* V3Te2Se4 (Cm), -1% uniaxial strain along [010]: r2SCAN+D3(BJ) longest distance from Te to its first shell of neighbours 2.765 Å, mean transverse strain 0.341 %
* LuTi2FeN (P4/mmm), at a pressure of 3 GPa: GGA-PBEsol volume 14.5 Å³/atom
* C15 NbCo2, uniaxial [001] strain of -1.5%: GGA-PBEsol (remark: doubtful: the average over energy may be far from the value at the Fermi level itself, and can even change the other way) density of states within about 0.2 eV of the Fermi level 1.544 states/eV per atom
* TiCo7 (P-6m2): r²SCAN (remark: doubtful) net magnetic moment 1.22 μB/atom
* Ca2HfNbSe6 (P4/mmm), in the Sr2HfNbSe6 lattice: GGA-PBEsol density of states within about 0.2 eV of the Fermi level 0.336 states/eV per atom
* brannerite-type ZnV2O6: PET-MAD-S 1.6 (machine-learned potential) volume 11.0 Å³/atom; vs observed: ZnV2O6 (C2): volume 11.07 Å³/atom (diffraction)
* Sb2Ga3As5 (Imm2): HSE06 formation energy -0.22 eV/atom
* TiMnO4 (P21/c): r²SCAN mean electron effective mass 0.62 m_e